DFT results

[r2SCAN meta-GGA] Al3Co7 [No. 12]: average volume per atom = 11.4 Å³ per atom
[r2SCAN+rVV10] Sn2Ge2O7 [No. 2]: net magnetic moment μ = 0.00 μB/atom
[G₀W₀@r2SCAN] Cd2SnSiAs4 [I-4]: electron Fermi-surface complexity factor from one-shot GW = 0.9, me* (G0W0, lightest direction) = 0.06 m_0, maximum eigenvalue of the G0W0 electron effective mass tensor = 0.06 m_0, assured electron Fermi-surface complexity factor Nv*K* at the G₀W₀ level = 0.9, assured electron density-of-states effective mass (G0W0) = 0.05 m_0
[r2SCAN+rVV10] tetragonal InTe [I4/mcm], (321) surface: E_surf = 0.35 J m⁻²
[r2SCAN meta-GGA] AgYTe2 [No. 113]: rigidity modulus = 22 GPa, Young's modulus E = 57 GPa
[r2SCAN+rVV10] ZnCd2CaSe4 [No. 121]: bulk modulus K = 50 GPa
[r2SCAN meta-GGA] β-Si3N4 [P63/m]: aa component of the lattice thermal conductivity tensor at 300 K (BTE with r2SCAN force constants) = 133.54 W m-1 K-1, lattice thermal cond. κ_latt ∥ b (T = 300 K, r2SCAN, Boltzmann eq.) = 133.54 W m-1 K-1, c-axis lattice thermal conductivity at 300 K from the Boltzmann transport equation with r2SCAN = 314.34 W m-1 K-1, cutoff MFP giving half of the total lattice thermal conductivity at 300 K by the BTE with the r2SCAN meta-GGA = 236.3 nm, isotope-pure κph at T = 300 K, averaged over directions (BTE, r2SCAN) = 204.05 W m-1 K-1, four-phonon (4ph) share of scattering among the phonons responsible for heat transport at 300 K from the Peierls–Boltzmann equation in r2SCAN = 1.8 %; vs lab value: thermal conductivity = 69 W/(m K) (in the basal plane, 300 K), thermal conductivity = 180 W/(m K) (β, single crystal, along c, single grain within a sintered ceramic, thermoreflectance microscopy)
[HSE06 hybrid DFT] Sn3TiCa4Si4O20 [No. 2]: crystallographic density Dx = 4.27 g/cm^3, formation energy ΔEcp relative to the most competing phases = 3 meV atom⁻¹